## Li6SnGe2O9 (C2)
DFT-r2SCAN results
hydrogenic donor binding energy: 48.19 meV
donor Bohr radius: 10.3 Å
static dielectric constant for point-charge screening: 14.4

## silicon dimer functionalized with H2N– (left) and –CN (right) at a strain of −1%
VASP (PBE, initial state) results
ΔE_B(Si 2p) of the left atom: 0.30 eV
Si 2p chemical shift for the right-hand atom: 0.38 eV

## K2NiF6 (Fm-3m)
r2SCAN+U results
theoretical E_g^dir: 2.94 eV

## Rb4Au7Sn2 (R-3m), (0001) surface
DFT-PBE results
workfunction: 2.61 eV

## Ni3Sb2Se2 (R-3m)
DFT-r2SCAN results
formation energy per atom: -0.27 eV per atom

## Tl2CaO4 (Fd-3m)
DFT-r2SCAN results
theoretical E_g^dir: 1.20 eV

## BaLaYMgPo5 (Cmc21)
DFT-HSE06 results
theoretical E_g^dir: 1.24 eV

## Ni5S8 (R-3m)
DFT-PBE results
ρ_calc: 4.49 g/cm³
energy above the convex hull of competing phases: 122 meV/atom
crystal binding energy relative to isolated atoms: 3.94 eV per atom
electronic DOS g(E_F): 0.63 per eV per atom

## lanthanum monosilicide (Cmcm)
DFT-r2SCAN results
net spin moment: 0.00 Bohr magnetons per atom

## (100)-oriented CsPt4Al4 surface (I4/m)
DFT-r2SCAN results
surface formation energy: 0.67 J/m²

## crystal of GaAs grown at anion share 0.4 and a temperature of 900 °C, with beryllium doping of 10^18.45 per cm³
VASP (PBEsol with hybrid band edges) results
common logarithm of the number of holes per cubic centimeter: 18.45
log₁₀ of the concentration of compensating charges in cm⁻³: 14.63
supersaturation in energy terms: -0.746 eV

## Mg2ScAlO5 (R3m)
DFT-r2SCAN results
STH binding energy: 0.65 eV
self-trapped hole level depth: 1.87 eV

## KLuS2 (R-3m)
the study of doping limits (r2SCAN+rVV10, against HSE06's band edges) results
p-type pinning level E_pin − E_VBM: -0.15 eV
E_C − E_F at the n-type doping limit: -0.87 eV

## YHTe (P-6m2)
r2SCAN+rVV10 results
formation energy per atom: -1.37 eV per atom

## NbMo2Re (Immm)
r2SCAN+rVV10 results
ρ_calc: 12.35 g/cm³
crystal binding energy relative to isolated atoms: 6.82 eV per atom
electronic DOS g(E_F): 0.51 per eV per atom

## Cs3As2Cl9 (R3m)
DFT-HSE06 results
theoretical electronic band gap: 3.68 eV

## (101)-oriented Th2Sn surface (I4/mcm)
DFT-PBE results
workfunction: 3.19 eV

## vacancy-ordered double perovskite Cs2SnCl6 (Fm-3m)
TASK results
theoretical direct–fundamental bandgap difference (TASK): 0.00 eV

## CsPd2Pb3 (P-6m2)
r2SCAN+rVV10 results
formation energy per atom: -0.22 eV per atom

## Cs3GaF6 (C2/m)
DFT-r2SCAN results
net spin moment: 0.00 Bohr magnetons per atom

## Sc2Co (I4/mcm)
DFT-PBE results
formation energy per atom: -0.26 eV per atom
lab value: formation enthalpy = -80.2 kJ/mol (give or take 0.02, by direct synthesis calorimetry)

## ZrOSe (P213)
DFT-r2SCAN results
formation energy per atom: -2.63 eV per atom

## rock-salt strontium oxide
DFT-r2SCAN results
volume per atom: 17.2 Å³/atom
lab value: volume = 17.18 Å³/atom (diffraction)

## ordered Sn0.5Ge0.5O (C2)
vdW-DF3-opt2 results
theoretical electronic band gap: 1.41 eV